First-principles data

QSGW predicts that ordered Cs0.5Rb0.5CaBi (P4mm) has a calculated direct gap Eg,dir of 2.207 eV.
hybrid DFT (HSE06) gives YMoN3 (Ama2) a calculated direct gap Eg,dir of 2.328 eV, a harmonic mean of the directional hole effective masses of 0.820 m_e and a median optical transition energy of 6.114 eV.
DFT (LDA) predicts that Mg4CdZnS6 (P2/m) has a calculated direct gap Eg,dir of 1.481 eV.
Experiment gives unstrained SnO (P4/nmm) a smallest direct gap of 2.27 eV. rev-vdW-DF2 gives stannous oxide (SnO) (I4/m) ((100) biaxial strain, ε = -1.2%) a calculated direct gap Eg,dir of 1.289 eV.
DFT (PBEsol) gives ordered Hf0.5Ti0.5NiSi (R3m) ((0001) biaxial strain, ε = -1%) a calculated direct gap Eg,dir of 0.999 eV.
hybrid DFT (HSE06) gives ordered ZrSi0.5Ge0.5O4 (I-4m2) a calculated direct gap Eg,dir of 6.793 eV, a harmonic mean of the directional hole effective masses of 2.678 m_e and a median optical transition energy of 11.11 eV.
HSE06+D3(BJ) gives C12H12N2Te2 (P-1) a calculated direct gap Eg,dir of 2.176 eV and a harmonic mean of the directional hole effective masses of 1.277 m_e.
Experimentally, unstrained CdGeAs2 (I-42d) has a band gap of 0.52 eV (298 K). hybrid DFT (HSE06) predicts that chalcopyrite CdGeAs2 (I-42d) (+1.5% biaxial strain in the (110) plane, other dimensions held) has a calculated direct gap Eg,dir of 0.361 eV.
GW (G0W0@HSE06) gives InAl3PAs3 (Pmm2) a calculated direct gap Eg,dir of 2.247 eV.
Experiment gives CaMoO4 (I41/a) a band gap of 3.79 eV (tetragonal scheelite, powder, UV-vis diffuse reflectance). ωB97X predicts that scheelite-type CaMoO4 (I41/a) has a calculated direct gap Eg,dir of 10.21 eV.
In the lab, unstrained Pb4Ga4GeS12 (P-421c) shows a band gap of 2.35 eV (optical spectrum). GW (G0W0@PBE) predicts that Pb4Ga4GeS12 (P-421c) (+2.4% biaxial strain in the (001) plane) has a calculated direct gap Eg,dir of 3.154 eV.
PBEsol+D3 gives ordered Sn0.25Si0.75SbS (P1) a calculated direct gap Eg,dir of 0.806 eV.
hybrid DFT (HSE06) predicts that PbSiP2 (I-42d) has a calculated direct gap Eg,dir of 0.799 eV.
hybrid DFT (HSE06) gives Ga8P7As (Fmm2) a calculated direct gap Eg,dir of 2.253 eV.
HSE06+D3 predicts that Zr2TiPtS8 (P2/m) (uniaxial ε_[010] = +3.6%, ε⊥ = 0) has a calculated direct gap Eg,dir of 1.477 eV, a strain energy Es of 11.99 meV/atom and a tension-positive uniaxial stress of 5.094 GPa.
hybrid DFT (HSE06) predicts that calcium pyroselenite (CaSe2O5) (C2/c) has a calculated direct gap Eg,dir of 4.865 eV.